DFT results

* monoclinic NaLiAl<sub>2</sub>O<sub>4</sub> (space group C2/m, No. 12): PBE+D2 mean electron effective mass 0.44 m_e
* monoclinic InGaSb<sub>2</sub> (space group Cm, No. 8), (010) slab, d<sub>slab</sub> = 5.7 Å: PBEsol density of states within about 0.2 eV of the Fermi level 0.367 states/eV per atom
* polar orthorhombic zirconia: PBEsol volume 11.2 Å³/atom; vs experimental value: volume 11.28 Å³/atom (diffraction)
* delafossite PdCoO<sub>2</sub> (space group R-3m, No. 166): PBE density of states within about 0.4 eV of the Fermi level 0.344 states/eV per atom
* monoclinic CdAl<sub>5</sub> (space group P2/m, No. 10), (001) slab, d<sub>slab</sub> = 7.2 Å: LDA (remark: doubtful: it includes the strain energy of another functional's geometry) surface energy 0.94 J/m2
* orthorhombic TaNi<sub>3</sub>, Hf at the Ta position (Hf<sub>Ta</sub>), sublattice concentration 1/8: PBE substitution energy -0.36 eV
* tetragonal Ag<sub>2</sub>ReTcO<sub>8</sub> (space group I-4, No. 82): r2SCAN bulk modulus 49 GPa
* cubic BaPtP (space group P2<sub>1</sub>3, No. 198): r2SCAN density of states within about 0.4 eV of the Fermi level 0.376 states/eV per atom